Computed values

Experimentally, unstrained AlPS4 (P222) has a volume of 23.99 Å³/atom (diffraction).
Q: What does PBEsol give for aluminum thiophosphate (AlPS4) [I-4] ((001) in-plane biaxial strain of +1%)?
A: The average volume per atom is 22.1 Å³ per atom.

Q: What does PBEsol give for Cs2SrF4 [I4/mmm]?
A: The average volume per atom is 23.4 Å³ per atom.

Task: estimate the PBEsol result for Zr5Mo [C2/m].
Answer: average volume per atom 20.8 Å³ per atom

Experimentally, Sb2Te2Se (R-3m) has a volume of 30.32 Å³/atom (302 K, diffraction).
Task: estimate the LDA result for Sb2Te2Se [Immm].
Answer: average volume per atom 30.1 Å³ per atom

Task: estimate the rigid-ion Morse (force field) result for Sr4Ti3O10 [I4/mmm].
Answer: average volume per atom 12.8 Å³ per atom

Task: estimate the MS-PBEl result for Y3Au3Ag3Al2Ga [Imm2] (ε_[001] = +3.6%, uniaxial).
Answer: average volume per atom 19.7 Å³ per atom

Task: estimate the r2SCAN+rVV10 result for Ni6Ga4AlIn [I4/mmm].
Answer: average volume per atom 12.3 Å³ per atom

Q: What does r2SCAN give for ScAgGa [Imm2]?
A: The average volume per atom is 18.5 Å³ per atom.

Task: estimate the AM05 result for V2WB6 [R-3m].
Answer: average volume per atom 8.0 Å³ per atom

Task: estimate the r2SCAN+SOC result for Cu3O [P-31m].
Answer: average volume per atom 10.7 Å³ per atom

Task: estimate the PET-OMat-S (machine-learned potential) result for Sc3Pb [P63/mmc].
Answer: average volume per atom 23.8 Å³ per atom

Task: estimate the PBEsol result for L12 FePd3 ((110) in-plane biaxial strain of +4.5%).
Answer: average volume per atom 14.9 Å³ per atom

Q: What does r2SCAN give for Ba6ZrS8 [Fm-3m]?
A: The average volume per atom is 33.2 Å³ per atom.

Q: What does SCAN+rVV10 give for AlB2N3 [Cm] (ε_[100] = -1%, uniaxial)?
A: The average volume per atom is 8.5 Å³ per atom.

When CaO (Fm-3m) at ambient pressure is measured, the volume is 13.92 Å³/atom (300 K, diffraction).
Task: estimate the CAM-B3LYP result for quicklime (CaO) (12 GPa).
Answer: average volume per atom 12.8 Å³ per atom

Q: What does r2SCAN give for ordered KI0.25Cl1.75 [P1]?
A: The average volume per atom is 34.6 Å³ per atom.